Computed values

TPSSh gives r-BN [R3m] (uniaxially strained by +1.5% along [11-20]) a computed lowest direct bandgap of 5.627 eV. In experiments on BN (hexagonal (layered), P63/mmc), the smallest direct gap is 6.42 eV (film, 300 K, photocurrent excitation spectroscopy).
rev-vdW-DF2 predicts that AuS [C2/m] has a computed lowest direct bandgap of 1.068 eV.
LMBJ predicts that SiO2 [I-4] has a computed lowest direct bandgap of 9.479 eV. In the lab, SiO2 (P42/mnm) shows an optical gap of 8.75 eV (single crystal, 290 K, optical absorption threshold).
HSE06 gives ordered Cd0.2Zn0.8O [I4/mmm] (using the MgZn4O5 cell parameters) a computed lowest direct bandgap of 3.949 eV.
HSE06 predicts that Al2O7Si2 [C2/m] has a computed lowest direct bandgap of 7.364 eV.
r2SCANh gives Sr4SbCl5 [Immm] (on the lattice of Ba4SbCl5) a computed lowest direct bandgap of 2.393 eV.
HSE06 predicts that IrLiTe2 [P-3m1] (shear strain of +6.75% between the [11-20] and [1-100] directions) has a computed lowest direct bandgap of 0.909 eV, a strain energy per atom of 17.34 meV atom⁻¹ and a τ_shear of 3.780 GPa.
GW (G₀W₀@r2SCAN) predicts that cubic BaSi2 (uniaxially strained by +1% along [001]) (remark: doubtful) has a computed lowest direct bandgap of 0.333 eV. Experiment gives BaSi2 (Pnma) a smallest direct gap of 1.39 eV (film, 500 nm, 295 K, direct absorption edge from photocurrent spectrum).
HSEsol predicts that AsCsSr [P4/nmm] has a computed lowest direct bandgap of 1.698 eV.
HSE06 gives LiNO2 [Imm2] a computed lowest direct bandgap of 4.305 eV.
evGW0@r2SCAN predicts that 3R-MoTe2 [R3m] has a computed lowest direct bandgap of 1.540 eV. In the lab, MoTe2 (P63/mmc) shows a smallest direct gap of 1.06 eV (spectroscopic ellipsometry).
PBEsol predicts that Tl2Na2TiTe4 [C222] (on the lattice of Cs2Na2TiTe4) has a computed lowest direct bandgap of 1.340 eV.
HSE06 gives ordered Mg0.4Zn0.6S0.2Te0.8 [R3m] (+1.5% isotropic strain within the (11-20) plane) a computed lowest direct bandgap of 1.951 eV.
HSE06 predicts that BaSe3 [P-42_1m] has a computed lowest direct bandgap of 2.009 eV. Experimentally, it has a smallest direct gap of 1.7 eV (powder, optical absorption edge).
HSE06 predicts that CaGe2O5 [P-1] (+2% biaxial strain in the (100) plane) has a computed lowest direct bandgap of 4.273 eV and a mean in-plane stress (negative in compression) of 5.729 GPa.
HISS gives AlN4Sc2Y [P4mm] a computed lowest direct bandgap of 1.599 eV and a hole effective mass (harmonic mean over directions) of 0.443 m_0.